DFT (r2SCAN) predicts that Nb3S4 (Pmma) has a total magnetic moment per atom of 0.0 μB/atom. DFT (r2SCAN) predicts that TiW₄SiB₂(110) (#140) has a surface energy of 3.2 J/m2. r2SCAN+U gives La₃TiO₆ (#2) a shear modulus of 40 GPa and a Young's modulus (Y) of 108 GPa. r2SCAN+rVV10 predicts that MnScTi4Se12 (P-31m) has an average volume per atom of 22 Å^3/atom. DFT (r2SCAN) predicts that Mg2Pd3F15 (P-1) has a heat of formation of -2.2 eV/atom. r2SCAN+rVV10 predicts that BiSc2O5 (Pc) has a ρ of 6.22 g/cc, an E_hull (compound itself excluded from the hull) of 49 meV per atom and a cohesive energy Ec of 5.99 eV/atom. DFT (r2SCAN) gives Cd₃CoCr₈S₁₆ (#186) a ρ of 4.18 g/cc, an E_hull (compound itself excluded from the hull) of 18 meV per atom and a cohesive energy Ec of 3.95 eV/atom. r2SCAN+U gives CuFeO2 (P-1) a maximum atomic magnetic moment μ_max of 3.73 Bohr magnetons and a magnetic polarization J of 0.00 T. In the lab, CuFeO2 (delafossite, rhombohedral, R-3m) shows a saturation moment per atom of 1.25 μB (powder, in a saturating field, 8 K, pulsed-field magnetization). In the lab, CuFeO2 (R-3m) shows an ordered moment of 4.4 μB (for Fe, by neutron diffraction). DFT (PBEsol) gives Ca₃NiSi₆ (#164) a ρ of 2.89 g/cc, an E_hull (compound itself excluded from the hull) of 24 meV per atom and a total DOS at the Fermi energy of 0.28 per eV per atom. DFT (r2SCAN) gives MnCo₂As(001) (#129) a surface energy of 0.8 J/m2. DFT (r2SCAN) predicts that MnSb₂(100) (#205) has a work function Φ of 4.2 eV. the RPA on a reaction (on r2SCAN's orbitals) predicts that SrMg₂RuH₈ (#164) has a RPA H₂ release energy of 0.91 eV per molecule. OFR2 predicts that FeGe₂ (#140) has a theoretical band gap Eg of 0.0 eV. When it is measured, the band gap is 0 eV (metallic, no gap). r2SCAN+rVV10 predicts that CrSeI (P-3m1) (remark: the magnetic order is undecided) has a total magnetic moment per atom of 1.0 μB/atom. r2SCAN+U gives LiMnO₂ (#88) an average volume per atom of 9 Å^3/atom. Experiment gives LiMnO2 (Pmmn) a volume of 9.23 Å³/atom (diffraction). r2SCAN+U predicts that V₃O₄F₂ (#31) has a ρ of 4.46 g/cc and an E_hull (compound itself excluded from the hull) of 16 meV per atom. r2SCANh gives TiSnSi₂Se₆ (#146) a heat of formation of -0.7 eV/atom. DFT (r2SCAN) gives MnNiAl₂ (#123) a ρ of 5.48 g/cc, an E_hull (compound itself excluded from the hull) of 9 meV per atom, a cohesive energy Ec of 4.26 eV/atom and a total DOS at the Fermi energy of 0.46 per eV per atom. DFT (r2SCAN) gives Ba₃RuNb₄O₁₄F (#100) a maximum atomic magnetic moment μ_max of 0.59 Bohr magnetons, a magnetic polarization J of 0.00 T and an energy change from FM to the most stable non-FM ordering of -1 meV per magnetic atom. hybrid DFT (HSE06) gives Ca2Mg2OF6 (Fd-3m) a theoretical direct band gap of 5.76 eV. r2SCAN+U+rVV10 predicts that MnSnO₄ (#13) has a maximum atomic magnetic moment μ_max of 2.58 Bohr magnetons, a magnetic polarization J of 0.00 T and an energy change from FM to the most stable non-FM ordering of -2 meV per magnetic atom. r2SCAN+rVV10 predicts that AgCu₂PO₄ (#129) has a heat of formation of -1.2 eV/atom. DFT (r2SCAN) predicts that Ca7B2 (P4/mmm) has a ρ of 1.62 g/cc, an E_hull (compound itself excluded from the hull) of 28 meV per atom, a cohesive energy Ec of 3.10 eV/atom and a total DOS at the Fermi energy of 0.93 per eV per atom. DFT (r2SCAN) gives Li₂Mg(CO₃)₂ (#148) a theoretical band gap Eg of 5.3 eV. DFT (r2SCAN) gives TiWC2 (P63/mmc) a heat of formation of -0.5 eV/atom. r2SCAN+rVV10 predicts that Mg₃Sb₂As₄ (#166) has a heat of formation of -0.3 eV/atom. r2SCAN+rVV10 predicts that Cu₂ZnFe₂Al₂Te₈ (#35) has a heat of formation of -0.3 eV/atom. r2SCAN+U gives brownmillerite Ca₂CoAlO₅ a modulus of the electron spin polarization P(EF) of 97 %. hybrid DFT (HSE06) predicts that Pb₂MgIrO₆ (#12) has a theoretical direct band gap of 1.16 eV. DFT (r2SCAN) predicts that Th₂HfO₆(011̄1) (#164) has a surface energy of 0.8 J/m2. DFT (r2SCAN) predicts that In₃SbS₄ (#62) has a heat of formation of -0.6 eV/atom. DFT (r2SCAN) gives Nb₄B (#63) a ρ of 8.25 g/cc, an E_hull (compound itself excluded from the hull) of 32 meV per atom, a cohesive energy Ec of 6.71 eV/atom and a total DOS at the Fermi energy of 0.88 per eV per atom.